1. GdAl2 (Fd-3m): r2SCAN+D4 isotropic shear modulus 70.4 GPa, isotropic Young's modulus 165 GPa, isotropic Poisson's ratio 0.171, elastic constant C11 182 GPa, elastic constant C12 34.5 GPa, elastic constant C13 34.5 GPa; vs measured: C11 161 GPa, C12 34.92 GPa (4 K, measured elastic constants)
2. Ta (#229): r2SCAN+D3 isotropic shear modulus 69.4 GPa, isotropic Young's modulus 187 GPa, isotropic Poisson's ratio 0.350, elastic constant C11 284 GPa, elastic constant C12 171 GPa, elastic constant C13 171 GPa; vs measured: shear modulus 68.9 GPa (fiber), Young's modulus 185 GPa (annealed), Poisson's ratio 0.35 (annealed), C11 260.23 GPa (cubic, single crystal, 298 K), C12 158 GPa (bcc, single crystal)
3. NdB6 (#221): B3LYP isotropic shear modulus 109 GPa, isotropic Young's modulus 271 GPa, isotropic Poisson's ratio 0.243, elastic constant C11 465 GPa, elastic constant C12 31.4 GPa, elastic constant C13 31.4 GPa; vs measured: C11 469 GPa (single crystal, 200 K, ultrasonic), C12 73 GPa (single crystal, 200 K, ultrasonic)
4. 211 MAX phase V2AlC: optB88-vdW isotropic shear modulus 129 GPa, isotropic Young's modulus 310 GPa, isotropic Poisson's ratio 0.199, elastic constant C11 331 GPa, elastic constant C12 73.0 GPa, elastic constant C13 106 GPa; vs measured: shear modulus 116 GPa, Young's modulus 277 GPa (polycrystal, sound velocity), Poisson's ratio 0.2 (211 MAX phase)